Benchmark for sulvanite Cu3NbSe4

Band gap
- expt.: 2.14 eV (powder, optical absorption)
- expt.: 2.13 eV (optical)
- calculated, rVV10: 1.27 eV
- calculated, PW91: 1.37 eV
- calculated, PBE0: 2.96 eV
- calculated, PBEsol with ACBN0's U's, on the r2SCAN structure: 1.68 eV
- calculated, r2SCAN+rVV10: 1.51 eV
- calculated, DFT-PBEsol: 1.33 eV
- calculated, rev-vdW-DF2: 1.32 eV
- calculated, vdW-DF2: 1.28 eV
- calculated, DFT-PBE: 1.37 eV
- calculated, hybrid DFT (HSE06): 2.20 eV
- calculated, DFT (LDA): 1.31 eV
- calculated, B3LYP, on the r2SCAN structure: 2.61 eV
- calculated, mBJ, on the r2SCAN structure: 1.49 eV
- calculated, HSE06+D3: 2.17 eV

Lattice constant a
- expt.: 5.654 Å (powder)
- calculated, DFT (r2SCAN): 5.663 Å
- calculated, OFR2: 5.601 Å
- calculated, r2SCAN+rVV10: 5.612 Å
- calculated, DFT-PBEsol: 5.595 Å
- calculated, PBE0: 5.734 Å
- calculated, revPBE+D3: 5.506 Å
- calculated, DFT-PBE: 5.726 Å
- calculated, PBE+D3: 5.576 Å
- calculated, r2SCANh: 5.673 Å
- calculated, r2SCAN+D3: 5.602 Å
- calculated, SCAN: 5.632 Å
- calculated, DFT (LDA): 5.511 Å
- calculated, rVV10: 5.704 Å
- calculated, hybrid DFT (HSE06): 5.741 Å

Direct gap
- expt.: 2.45 eV (smallest direct gap, powder, optical absorption)
- calculated, r2SCANh: 2.66 eV
- calculated, HSE06, on the r2SCAN structure: 2.74 eV
- calculated, PBE0: 3.50 eV
- calculated, RPBE: 1.81 eV
- calculated, r2SCAN+rVV10: 1.94 eV
- calculated, CAM-B3LYP, on the r2SCAN structure: 5.40 eV
- calculated, DFT (r2SCAN): 1.98 eV
- calculated, rVV10: 1.68 eV
- calculated, DFT-PBEsol: 1.79 eV
- calculated, DFT (LDA): 1.77 eV
- calculated, GLLB-SC, on the r2SCAN structure: 2.79 eV
- calculated, hybrid DFT (HSE06): 2.74 eV
- calculated, r2SCANh, on the r2SCAN structure: 2.62 eV
- calculated, B3LYP: 3.13 eV